surface reaction MoOCl4_ad → MoCl4_ad + O_ad on Si-terminated MoSi2(112) (tetragonal phase) in the presence of 5.6 coadsorbed I per nm², surface cell area 1.24 nm² / optB88-vdW//rev-vdW-DF2 (remark: the same calculation in rev-vdW-DF2 missed its lab check on clean surfaces' barriers; the barrier may be too high, as the path starts above the reactants' lowest state; the surface itself rearranges; the layer rearranges into a higher form than its reference, and a lower one may exist; the search may have missed a lower arrangement of the layer; any barrier to entering the layer is left out) / transition-state level on the energy profile, with the gas-phase reactant as zero: 0.11 eV
cubic cobalt monosilicide (P213, cubic), iodine trapped by the silicon vacancy, I coordination: 7 Co + 6 Si, vacancy E_f included, I ref.: HI with H2 evolved, Si ref.: pure element / PBEsol on rescaled r2SCAN geometries (remark: not checked against measurements) / dissolution energy neglecting zero-point vibrations: 5.72 eV / solution energy including r2SCAN zero-point energy: 5.74 eV
Sc-substituted Pbca ZrO2 (antipolar orthorhombic), Sc/(all cations) = 12.5%, compensating O vacancy site fraction = 3.12%, in-plane lattice fixed to the polar phase's (111) plane at 0% biaxial strain, most stable orientation of this phase, one Zr28Sc4O62 special quasirandom structure / HSE06 on r2SCAN+rVV10 geometries (remark: not checked against measurements) / calculated bandgap (counting any defect levels): 5.25 eV
cubic silicon (Fd-3m, cubic), Au on an interstitial site at the Shockley partial with a 30° angle between Burgers vector and dislocation line, Burgers vector 1/6⟨112⟩, line along ⟨110⟩, glide plane (111), core structure: glide set, with its core atoms paired along the line, one defect per 15.4 Å of line / HSE06 on r2SCAN geometries (remark: not checked against measurements) / most stable charge state at the dislocation core with the Fermi level at mid-gap: 1 e / thermodynamically stable defect charge state in bulk, midgap Fermi level: 1 e / ε(+1/0) − E_VBM,bulk at the core: 0.59 eV / ε(0/-1) − E_VBM,bulk at the core: 0.88 eV / Fermi level above the bulk VBM at which the defect in the bulk changes between charge states +1 and -1: 0.95 eV
supported Bi_5 cluster on W(110) with a half-monolayer (2×1) adlayer of O in 3-fold hollows, best structure from the search, no reaction with the substrate / DFT-PBEsol (remark: the same calculation in r2SCAN+rVV10 missed its lab check; a larger cell may hold a lower, longer shape; the flat form isn't level) / binding energy of one atom to the rest of the adsorbed cluster, relative to an isolated adatom (positive if bound): -0.09 eV
6-atom Fe cluster on the bare GaN(10-10) surface, best structure from the search, no reaction with the substrate / DFT-PBEsol (remark: the same calculation in r2SCAN+rVV10 missed its lab check; the intact adatom is only metastable; a larger cell may hold a lower, longer shape; the flat form isn't level) / E_b = [n E_adatom/slab − E_cluster/slab − (n − 1) E_slab]/n: 1.31 eV / binding energy of one atom to the rest of the adsorbed cluster, relative to an isolated adatom (positive if bound): 1.41 eV
the gas-phase dissociative ionization e⁻ + SnCl3(NSi2H6) → SnCl2(NSi2H6) + Cl⁺ + 2 e⁻ / CCSD(T)//ωB97X-D3(BJ) (remark: not checked against measurements) / thermochemical onset at 0 K: 16.57 eV
monoclinic gallium(III) oxide, defect pair of a substitutional fluorine impurity at the oxygen site and a substitutional iron impurity at the gallium site, most stable geometry for each charge state / hybrid DFT (HSE06) (remark: the supercell may bias an open shell's anisotropy; not checked against measurements) / strain derivative of the defect formation energy, dE_f/dε, for biaxial tension in the (001) plane, q = +1, E_F at the VBM: -45 meV/% / formation energy change per unit tensile strain under [100] uniaxial stress, q = +1, E_F at the valence band maximum: 5 meV/%
aqueous Ge–O bond-breaking reaction between H2O and Ge(OH)3-OSiH3 (a molecular model of the oxide of SiGe), 1 further explicit water, in pure water, an alternative to the lowest path found, associative path / r2SCAN-D4/SMD//B3LYP-D4 (remark: this method missed its lab check) / Gibbs free energy barrier at 25 °C (largest rise from the reactants or any preceding minimum): 62.7 kJ mol⁻¹
reaction Ni(CH2CHCH2)(Cp)* → Ni(CH2CHCH2)* + (Cp)* on Si-terminated NiSi2(111) precovered with 5.2 I per nm², surface cell area 1.15 nm² / optB88-vdW//rev-vdW-DF2 (remark: the same calculation in rev-vdW-DF2 missed its lab check on clean surfaces' barriers; DFT didn't follow the whole path) / activation energy from the adsorbed reactant: 0.97 eV
decomposition of C2H5* into CH3CH* and H* over Si/Ti-terminated TiSi2(131) in the C54 phase (lattice constants ordered a < b < c) / rev-vdW-DF2 (remark: this method missed its lab check) / activation energy from the adsorbed reactant: 0.70 eV
clean h-La2O3(0001) surface, Cl atom (bonded to 2 La of the surface) of reacted SiHCl3 (split into Cl2HSi (on La and O) and Cl (on La)), θ = 0.83 nm⁻² / PBEsol ΔSCF on r2SCAN+rVV10 geometries (remark: its lab check passed, but had no case like this; other products may be lower; a little less sure, as it converged slowly) / Cl 2p3/2 binding energy (referenced to the vacuum level of the adsorbate-free surface, calibrated to one measured line): 202.44 eV
isolated Bi adatom on the clean, W-terminated WC(0001) surface, unreacted with the surface / DFT-PBEsol (remark: the same calculation in r2SCAN+rVV10 missed its lab check) / energy released on adsorbing a free atom from vacuum (positive if exothermic): 4.43 eV
gas-phase ion-pair formation e⁻ + AlCl2(OPh) → AlCl2⁺ + OPh⁻ + e⁻ / CCSD(T)//ωB97X-D3(BJ) (remark: not checked against measurements) / thermochemical onset at 0 K: 9.76 eV
α-cristobalite SiO2(101) with 4.9 single Si-OH groups per nm², reaction O-Co(C5H5)* + N2H4 → O-Co(NHNH2)* + CpH (co-reactant's ligand exchange; following O-H* + CoCp2 → O-Co(C5H5)* + CpH; the grafted Co is bonded to one O and one OH of the surface), 1.63 nm² surface cell / rev-vdW-DF2//r2SCAN+rVV10 (remark: not checked against measurements; its electronic state is in doubt; the reference surface isn't in its lowest form) / adsorption energy before reaction, E(adsorbed) − E(separated): -1.63 eV / ΔE_rxn from the separated reactants to the separated products, at the most favourable site found: 1.38 eV / reaction energy excluding product desorption (separated reactants to adsorbed products): -0.96 eV
free-standing (100) slab of polar orthorhombic (Pca21) ZrO2 with 6 cation layers, polar axis c, 1×2 cell, bare, doped with 2 N for O and 1 O vacancy per 51 Å² cell, dopants in the middle layers / r2SCAN+rVV10 (remark: not checked against measurements; the doped film is only metastable) / mean doping-induced bond-vector change in cation layer 1 from the surface, averaged over both faces: 0.16 angstrom / mean doping-induced bond-vector change in cation layer 2 from the surface, averaged over both faces: 0.22 angstrom / mean doping-induced bond-vector change in cation layer 3 from the surface, averaged over both faces: 0.24 angstrom
monoclinic hafnia (P21/c, monoclinic), defect pair of a substitutional tin impurity at the hafnium site and a substitutional strontium impurity at the hafnium site, charge -1, spin 1/2, about C1 symmetry, nucleus: Hf with 7 O at 2.03 to 2.29 Å, 2.14 Å from the atom with the most spin / hybrid DFT (HSE06) (remark: this charge is never the stable one) / atomic spin population (Voronoi partitioning): 0.000 electrons / atomic d spin population ρ_d (PAW sphere): -0.001 electrons
bare Rh(111) surface, ordered monolayer of the phosphonic acid C8H19O3P (R-PO(OH)2 → RPO3* + H2, R = octyl), packing density 3.22 molecules/nm², 1 per supercell / BEEF-vdW on rev-vdW-DF2 geometries (remark: not checked against measurements) / energy of reaction per attached molecule starting from the unfunctionalised substrate and the gas (negative if downhill): -0.89 eV / bare-substrate work function: 5.37 eV
orthorhombic Lu7Pd2Te2 (Imm2, orthorhombic), axes a < c < b / DFT (r2SCAN) / cell length a: 3.887 angstrom / lattice parameter b: 15.201 angstrom / lattice constant c: 9.473 angstrom [experiment: a = 3.884, b = 15.19, c = 9.448 Å (diffraction, on the paper's own axes)]
the reaction Hf(CH3O)(MeCp)2* → Hf(MeCp)2* + CH3O* on Hf/N-terminated HfN(100) / harmonic transition-state theory on RPBE//rev-vdW-DF2 / base-10 logarithm of the forward reaction rate constant in s⁻¹ at 200 °C: 5.4 / base-10 logarithm of the forward reaction rate constant in s⁻¹ at 300 °C: 6.8 / base-10 logarithm of the forward reaction rate constant in s⁻¹ at 400 °C: 7.8 / 300 °C reverse rate constant per site at unit coverages, log10(k/s⁻¹): 2.8
amorphous In-Zn oxide (In:Zn = 1:2), Zn atom (bonded to 5 O; 3.20 Å from the defect) at interstitial H (charge -1; as H on metal; nearest metals Zn at 1.7 Å, Zn at 1.8 Å, In at 2.9 Å, Zn at 3.0 Å and Zn at 3.2 Å) / LAK on r2SCAN geometries (remark: such values missed their lab check; a learned potential made the glass; usually not the lowest form at this charge) / ⁶⁷Zn quadrupolar coupling constant C_Q: 19.8 MHz
tetragonal Ti2CN (I41/amd, tetragonal), chlorine interstitial defect, ground-state site, Cl displaces host C from its site, NN shell 6 Ti/8 N/1 C, ejected C off the lattice, Cl from gaseous Cl2 / DFT (r2SCAN) (remark: not checked against measurements; the lowest interstitial has a host atom off its site, which may take a high barrier to reach; in the undisturbed crystal it would dissolve less, bind to vacancies much more strongly and perhaps move faster; the small cell strains the interstitial, raising its energy) / dissolution energy neglecting zero-point vibrations: 6.64 eV / solution energy E_sol including zero-point energy: 6.68 eV
RhCp(CO)2 + PH3 → Rh(PH2)(CO)2 + CpH (gas phase) / ωB97M-V//ωB97X-D3(BJ) (remark: this method missed its lab check on activation energies; the saddle lies below the separated products) / activation enthalpy at 298 K relative to the separated reactants on the singlet surface: 104.2 kJ mol⁻¹
Ta(NMe2)5 adsorbed on Ge(100)-(2×1), with one OH and one H on each dimer, and every OH on the same side of the row, molecular adsorption, coverage 0.78 nm⁻² / r2SCAN+rVV10 (remark: not checked against measurements; at best metastable, as a reacted form is lower in r2SCAN+rVV10) / E_ad (negative values indicate attraction to the surface): -1.04 eV